First-principles data

compound; space group; case; method; remark; result; measured
CuMnO2; P-1; at 5 GPa; LDA+U; -; maximum site-projected spin moment 3.695 μ_B; CuMnO2 (triclinic low-temperature crednerite (C-1 setting), P-1) at ambient pressure: ordered moment 3.03 μB (for Mn, 4 K, neutron powder diffraction)
MgY2O4; I4/mmm; pressure: 8 GPa; PBEsol; -; average volume per atom 11.2 A^3/atom; -
In2AlBN4; Cm; -; PBEsol+D3(BJ); -; computed smallest valence-to-conduction band gap at the same k-point 0.822 eV; -
Ni6BAs2; P-62m; -; MACE-MPA-0 (machine-learned potential); -; "G_H 54.65 GPa; VRH Young's modulus 148.9 GPa; single-crystal elastic constant C11 269.2 GPa; single-crystal elastic constant C12 143.2 GPa; single-crystal elastic constant C13 153.6 GPa; single-crystal elastic constant C33 201.3 GPa"; -
L10 NiZn; -; -0.8% biaxial strain parallel to (001); rSCAN; -; computed energy band gap 0.00 eV; -
LaLuAl2O6; R32; -; WC; -; electron effective mass 1.64 m_0; -
BaPbSn2O6; P4/mmm; -; r²SCAN; doubtful: it includes the strain energy of another functional's geometry; heat of formation -2.02 eV per atom; -
NiAuSn8; C222; -; vdW-DF-cx; -; average volume per atom 24.4 A^3/atom; -
In2AlN3; P3m1; -; MACE-MPA-0+D3(BJ) (machine-learned potential); -; average volume per atom 13.9 A^3/atom; -
TiAl; P-6m2; +2% biaxial strain in the (0001) plane, other dimensions held; LDA; -; "mean density of states in a window of roughly ±0.2 eV centred on E_F 1.286 states/eV per atom; ⟨v_F⟩ 2.899 10⁵ m/s; E_strain 10.23 meV atom⁻¹; mean biaxial stress (tension positive) 4.646 GPa"; -
glaserite K3NaS2O8; -; pressure: 7.5 GPa; PBEsol; -; average volume per atom 12.5 A^3/atom; K3NaS2O8 (P-3m1) at ambient pressure: volume 14.59 Å³/atom (diffraction)
SrPtBi; P-6m2; pressure: 2 GPa; r²SCAN; -; computed energy band gap 0.00 eV; -